Calculated properties

Q: What does LDA give for vanadium tungsten oxide (V2WO8) (space group P2)?
A: The volume is 12.4 Å³/atom.

Q: What does PBEsol give for HgGeSe2 (space group Pmn2_1)?
A: The lattice constant a is 3.921 Å, the lattice constant b is 4.520 Å, the lattice constant c is 10.55 Å, the density is 7.654 g/cm³, the mean distance to the nearest neighbour is 2.492 Å and the shortest distance between two atoms is 2.426 Å.

Task: estimate the PBE+D3 result for a two-dimensional structure of gallium sulfide (GaS) (space group P6_3mc) (1 layer).
Answer: electron affinity 3.75 eV

Q: What does PBE give for intermetallic Cu3Pt (space group Pm-3m) (remark: doubtful: it includes the strain energy of another functional's geometry)?
A: The formation energy is -0.11 eV/atom.
In experiments on Cu3Pt (Pm-3m), the formation enthalpy is -43.2 kJ/mol, or -0.112 eV per atom.

Task: estimate the PBEsol result for beta-W-type Nb3In.
Answer: calculated band gap 0.00 eV
When Nb3In (Pm-3n) is measured, the band gap is 0 eV (a metal, no gap).

Task: estimate the MACE-MPA-0+D3(BJ) (machine-learned potential) result for a (0 0 1) slab of zinc tin oxide (ZnSn2O5) (space group Cmcm) (10.3 Å film).
Answer: surface energy 1.68 J/m2

Task: estimate the LDA result for a (0 0 1) slab of FeB-type TiSi (space group Pnma) (9.9 Å film).
Answer: density of states within about 0.2 eV of the Fermi level 0.860 states/eV per atom

Q: What does r²SCAN give for a neutral vacant Si site (Va_Si) (next to 3 Ge, 5 Mo and 2 Si) in Mo3GeSi5 (space group Fmm2) (27-atom cell)?
A: The mean outward shift of the defect site's first shell of neighbours is 0.006 Å and the largest shift of a host atom is 0.151 Å.

Task: estimate the PBEsol result for a thin (10-10)-oriented layer of aluminum nitride (AlN) (about 8 Å thick).
Answer: electron affinity 3.13 eV

Q: What does MACE-MPA-0 (machine-learned potential) give for CsRbNa4B2O6 (space group Pmm2)?
A: The shear modulus (Hill average) is 19.81 GPa, the Young's modulus (Hill average) is 51.57 GPa, the highest zone-centre vibration of the computed cell is 1158 cm⁻¹, the energy of mixing from CsNa2BO3 and RbNa2BO3 in the Pmmn structure is 1.531 meV/atom, the Poisson's ratio (Hill average) is 0.301 and the longitudinal speed of sound in a polycrystal is 4.497 km/s.

Q: What does SevenNet-l3i5 (machine-learned potential) give for GeSc2S4 (space group I-4m2)?
A: The formation energy is -1.34 eV/atom.

Q: What does PBE give for Hf2Te2H3F (space group Fmmm) (remark: doubtful: the cell and its end members may not have kept one structure)?
A: The energy of mixing from HfTeF2 and HfTeH2 in the P4/mmm structure is 11.17 meV/atom.

Q: What does PBE give for the (100) surface of Ni3Te2 (space group P21/m) (12.2 Å film)?
A: The density of states within about 0.2 eV of the Fermi level is 1.001 states/eV per atom.

Q: What does PET-OMAD-S+D3(BJ) (machine-learned potential) give for ordered Hf0.5Zr0.5Br4 (space group P2)?
A: The shear modulus (Hill average) is 8.80 GPa, the Young's modulus (Hill average) is 22.10 GPa and the highest zone-centre vibration of the computed cell is 282.7 cm⁻¹.

Task: estimate the PBE result for a (001) film of Hf2Au (about 12 Å thick, with Zr for the outermost Hf).
Answer: density of states within about 0.2 eV of the Fermi level 1.133 states/eV per atom

Task: estimate the PBE result for ordered SrHf0.25Zr0.25Ti0.5O3 (space group I4/mmm).
Answer: density 5.658 g/cm³, mean distance to the nearest neighbour 2.165 Å, lattice constant a 8.085 Å, lattice constant c 8.154 Å, mean distance from Hf to its 6 nearest neighbours 2.065 Å and mean distance from Zr to its 6 nearest neighbours 2.066 Å

Task: estimate the MACE-MPA-0+D3(BJ) (machine-learned potential) result for Cd2AsCl (space group P3m1) (remark: doubtful: it relaxed to a cell whose proportions differ from the given one's by over 8%).
Answer: lowest optical phonon at the zone centre (negative if imaginary) 41.33 cm⁻¹

Q: What does PW91 give for rock-salt TiC?
A: The density of states within about 0.4 eV of the Fermi level is 0.157 states/eV per atom.

Q: What does r²SCAN+rVV10 give for InSbTe3 (space group C2/m) (remark: doubtful)?
A: The density of states within about 0.2 eV of the Fermi level is 0.157 states/eV per atom.

Task: estimate the PBEsol result for the (110) surface of Ta2GaAl (space group Pmmm) (7.0 Å film).
Answer: calculated band gap 0.00 eV

Task: estimate the WC result for substitutional In on the Mg site (In_Mg) in α-MgH2 (1 in 16) (remark: doubtful).
Answer: net spin moment of the cell 0.068 μB and largest spin moment on one atom 0.013 μB

Task: estimate the PET-MAD-S 1.6 (machine-learned potential) result for a (1 1 0) slab of zinc-blende AlAs (space group F-43m) (4.0 Å film).
Answer: surface energy 0.67 J/m2

Q: What does CHGNet 0.3.0+D3(BJ) (machine-learned potential) give for a sheet of MgIn2Se4 (space group R-3m) (2 layers)?
A: The cleavage energy is 0.36 J/m2.

Task: estimate the HSE06@PBE result for a (0 1 0) slab of magnesium tin oxide (MgSnO2) (space group P2_1/m) (3.6 Å film).
Answer: calculated smallest direct gap 2.823 eV

Q: What does PBEsol give for BaTaSbO6 (space group P312) (remark: without LO-TO splitting)?
A: The highest zone-center phonon is 719 cm-1.

Q: What does PBEsol give for InAlPAs (space group P3m1)?
A: The bulk modulus is 69 GPa.

Task: estimate the PBE+D3(BJ) result for TaMoS2Se2 (space group P-6m2).
Answer: lattice constant a 3.290 Å and lattice constant c 12.29 Å

Q: What does PBEsol give for a (11-20) slab of AlB2-type LuB2 (6.4 Å film)?
A: The work function is 3.59 eV.

Q: What does r²SCAN+rVV10 give for substitutional Sn on the Al site (Sn_Al) in ordered MgAl0.5In0.5 (space group P2/m) (1 in 8)?
A: The density of states within about 0.4 eV of the Fermi level is 0.387 states/eV per atom.

Q: What does r²SCAN+rVV10 give for a neutral vacant S site (Va_S) (site 3 of 4) in ordered Mo0.75W0.25S2 (space group Imm2) (24-atom cell, from the pure elements) (remark: doubtful: it includes the strain energy of another functional's geometry)?
A: The formation energy is 3.41 eV.

Task: estimate the WC result for substitutional Pb on the Zr site (Pb_Zr) in hafnium zirconium nitride (HfZr2N3) (space group P-3m1) (1 in 8).
Answer: density of states within about 0.4 eV of the Fermi level 0.284 states/eV per atom

Task: estimate the PBEsol result for intermetallic ZnTa3Ga (space group Cmmm).
Answer: volume 16.1 Å³/atom